Simulation summary

Calculations on monoclinic Rb2InGaH4 [No. 12] with HSE06 hybrid DFT yield a computed lowest direct bandgap of 1.54 eV.

With r²SCAN+U, we obtain for orthorhombic LiMgFeO3 [No. 44] a computed lowest direct bandgap of 2.03 eV.

Calculations on orthorhombic K2CoH7 [No. 44] (treated as non-magnetic) with r2SCAN meta-GGA yield a computed lowest direct bandgap of 3.15 eV.

Calculations on tetragonal SmBi2O4I [No. 123] with HSE06 hybrid DFT (remark: 4f levels left out) yield a computed lowest direct bandgap of 2.66 eV.

Calculations on tetragonal SrTiN2 [No. 129] with r2SCAN meta-GGA yield a computed lowest direct bandgap of 1.18 eV. Experimentally, it has a band gap of 1.63 eV (polycrystal, optical absorption edge).

Calculations on cervantite (antimony dioxide) with HSE06 hybrid DFT yield a computed lowest direct bandgap of 3.38 eV and a computed band gap with SOC of 3.34 eV. In the lab, SbO2 (Pna21) shows a band gap of 3.26 eV (powder, UV-vis absorption at room temperature).

Calculations on orthorhombic CsKS3 [No. 62] with HSE06 hybrid DFT yield a computed lowest direct bandgap of 2.35 eV.

Calculations on orthorhombic magnesium selenate [No. 63] with HSE06 hybrid DFT yield a computed lowest direct bandgap of 5.45 eV.

With HSE06 hybrid DFT, we obtain for Mg2TaN3 [Cmc21] a computed lowest direct bandgap of 4.33 eV.

Calculations on triclinic lithium orthothiogermanate [No. 2] with r2SCAN meta-GGA yield a computed lowest direct bandgap of 3.39 eV. Experiment gives Li4GeS4 (orthorhombic, Pnma) a band gap of 4.13 eV.

Calculations on monoclinic iron(III) titanate [No. 9] with r²SCAN+rVV10 yield a computed lowest direct bandgap of 1.64 eV. Measurements on Fe2TiO5 (alloy, Cmcm) find a smallest direct gap of 2.16 eV (diffuse reflectance).

Calculations on monoclinic CoMnSe2 [No. 8] with r²SCAN+rVV10 yield a computed lowest direct bandgap of 0.43 eV.

With r²SCANh, we obtain for hexagonal KBaYCl6 [No. 174] a computed lowest direct bandgap of 5.63 eV and a calculated density of 3.44 g cm⁻³.

With HSE06 hybrid DFT, we obtain for K2TlTaS4 [I-42m] a computed lowest direct bandgap of 3.57 eV.

With HSE06 hybrid DFT, we obtain for rhombohedral AlCrO3 [No. 155] a computed lowest direct bandgap of 5.09 eV.

With HSE06 hybrid DFT, we obtain for rhombohedral LuCd2NbO6 [No. 146] a computed lowest direct bandgap of 4.10 eV and a calculated density of 7.57 g cm⁻³.

With HSE06 hybrid DFT, we obtain for stannite Cu2CdGeTe4 a computed lowest direct bandgap of 0.74 eV.

With r²SCAN+rVV10, we obtain for orthorhombic Na2MgCl4 [No. 55] a computed lowest direct bandgap of 5.78 eV.

Calculations on orthorhombic AgMgAlF6 [No. 74] with HSE06 hybrid DFT yield a computed lowest direct bandgap of 4.97 eV.

With DFT (PBE), we obtain for rhombohedral CuB6S3 [No. 148] a computed lowest direct bandgap of 0.73 eV.

Calculations on LiSr2ReH6 [Fm-3m] with DFT (PBE) yield a computed lowest direct bandgap of 1.71 eV.

With HSE06 hybrid DFT, we obtain for orthorhombic zirconium chloride [No. 29] a computed lowest direct bandgap of 4.85 eV.

Calculations on hexagonal CsLiS [No. 194] with r²SCANh yield a computed lowest direct bandgap of 3.33 eV, a calculated density of 3.44 g cm⁻³ and a decomposition energy (negative if stable) of 61 meV/atom.

With HSE06 hybrid DFT, we obtain for Rb3NaMo2O8 [P-3m1] a computed lowest direct bandgap of 6.11 eV. When it is measured, the optical gap is 4.84 eV (UV-vis-NIR diffuse reflectance edge).

With PBE0, we obtain for cubic strontium hexafluorozirconate [No. 225] a computed lowest direct bandgap of 10.12 eV, a calculated density of 2.79 g cm⁻³ and a decomposition energy (negative if stable) of -19 meV/atom.

With r2SCAN meta-GGA, we obtain for cubic CdSiF6 [No. 225] a computed lowest direct bandgap of 6.06 eV.

With HSE06 hybrid DFT, we obtain for trigonal Mg2ZnP2 [No. 156] a computed lowest direct bandgap of 2.24 eV.

Calculations on monoclinic Na2PS3 [No. 12] with HSE06 hybrid DFT yield a computed lowest direct bandgap of 4.20 eV.

With r2SCAN meta-GGA, we obtain for hexagonal K2ZrSiO5 [No. 194] a computed lowest direct bandgap of 4.18 eV.

Calculations on orthorhombic lithium alanate [No. 20] with HSE06 hybrid DFT yield a computed lowest direct bandgap of 6.54 eV.

With HSE06 hybrid DFT, we obtain for orthorhombic dicalcium lead tetraoxide [No. 55] a computed lowest direct bandgap of 3.02 eV.

Calculations on monoclinic Ca2CoMnO6 [No. 14] with r²SCAN+U yield a computed lowest direct bandgap of 0.57 eV.